First-principles data

* RbBr (rubidium bromide), film, in (001) orientation,, about 10 Å thick, with Cs for the outermost Rb: HSE06 valence band maximum below the vacuum level 6.25 eV
* ordered Ga0.8Al0.2P(100) slab (No. 119), 3.9 Å film: PBE+D3(BJ) valence band maximum below the vacuum level 5.70 eV
* beta-Ge3N4 (P63/m), (0001) surface, 4.7 Å film: PBE valence band maximum below the vacuum level 6.11 eV
* MgZnSe2 (R-3m), (10-10) surface, 4.4 Å film: r2SCAN valence band maximum below the vacuum level 4.58 eV
* ZnO (zinc oxide), (10-10) slab, 14.0 Å film: HSE06@PBE valence band maximum below the vacuum level 7.32 eV [experimental value: ionisation energy 8 eV ((10-10) face)]
* hexagonal sodium antimonide(0001) slab (No. 194), 4.7 Å film: r2SCAN valence band maximum below the vacuum level 2.78 eV [experimental value: Na3Sb (P63/mmc): ionisation energy 3.1 eV (film, photoelectric threshold energy, photoemission threshold)]
* monoclinic gallium oxide(100) slab, 12.1 Å film: PBE valence band maximum below the vacuum level 7.02 eV
* 2H-SnS2 (P-3m1), sheet, 5 layers: r2SCAN valence band maximum below the vacuum level 6.90 eV [experimental value: SnS2 (P-3m1): ionisation energy 6.44 eV (single crystal, 300 K, slight surface contamination, possible band bending, XPS)]
* SnPbO2(11-20) slab (No. 160), 7.6 Å film: PBEsol valence band maximum below the vacuum level 4.68 eV
* LiH (Fm-3m), (110) surface, 14.1 Å film: PBEsol valence band maximum below the vacuum level 4.25 eV
* ordered Mg0.5Hg0.5O(11-20) slab (No. 156), 10.1 Å film: PBE valence band maximum below the vacuum level 5.97 eV
* T2-Al2MgC2(10-11) slab, 10.5 Å film: PW91 valence band maximum below the vacuum level 3.60 eV
* hexagonal germanium dioxide(0001) slab, 9.4 Å film: r2SCAN valence band maximum below the vacuum level 8.49 eV
* Pb2OFCl(110) slab (No. 67), 8.0 Å film: PBEsol valence band maximum below the vacuum level 5.58 eV
* HSnPO3 (No. 9), two-dimensional crystal, 1 layer: rev-vdW-DF2 valence band maximum below the vacuum level 6.31 eV
* rutile hafnium oxide(001) slab (No. 136), 9.6 Å film: rVV10 valence band maximum below the vacuum level 6.16 eV
* RbCsSiBrI5(010) slab (No. 44), 7.9 Å film: HSE06@PBE valence band maximum below the vacuum level 6.23 eV
* ordered Ge0.5Si0.5O2(001) slab (No. 4), 14.1 Å film: PBE+D3 valence band maximum below the vacuum level 8.02 eV
* BPS4 (I-4), (100) surface, 7.9 Å film: PBE0@PBE valence band maximum below the vacuum level 6.50 eV
* SiO2 (silica) (No. 141), (100) slab, 5.3 Å film: PBE valence band maximum below the vacuum level 6.88 eV [experimental value: SiO2 (amorphous): ionisation energy 9.4 eV]
* Zn2CdSSe2(11-20) slab (No. 156), 10.1 Å film: PBEsol valence band maximum below the vacuum level 5.76 eV
* ε-gallium telluride (No. 187), two-dimensional crystal, 1 layer: PBE+D3(BJ) valence band maximum below the vacuum level 5.33 eV [experimental value: GaTe (C2/m): ionisation energy 4.95 eV]
* In3GaSe4 (Cm), sheet, 2 layers: PBE+D3(BJ) (remark: doubtful) valence band maximum below the vacuum level 5.49 eV
* Ga2In2P3As(11-20) slab (No. 160), 6.1 Å film: PBE+D3 valence band maximum below the vacuum level 5.26 eV
* β-gallium nitride(110) slab, 9.5 Å film: PBEsol valence band maximum below the vacuum level 5.84 eV [experimental value: GaN (P63mc): ionisation energy 7.5 eV (p-type; sum of electron affinity and band gap)]
* GaBP2(11-20) slab (No. 156), 5.2 Å film: HSE06 valence band maximum below the vacuum level 5.71 eV
* Sc4Sb4SeS5Te6, two-dimensional crystal: PBE (remark: doubtful) valence band maximum below the vacuum level 5.51 eV
* GaAl2In3P3As3(010) slab (No. 8), 12.3 Å film: PBE0@PBE valence band maximum below the vacuum level 5.95 eV
* ordered Sn0.5Ge0.5O2, two-dimensional crystal: PBEsol valence band maximum below the vacuum level 8.43 eV
* GaPO4 (I-4), (100) surface, 7.4 Å film: PBEsol valence band maximum below the vacuum level 8.58 eV
* CdTeMoO6 (No. 113), two-dimensional crystal, 2 layers: rev-vdW-DF2 valence band maximum below the vacuum level 8.20 eV
* Al2InSb3(11-20) slab (No. 156), 6.7 Å film: PBE valence band maximum below the vacuum level 4.81 eV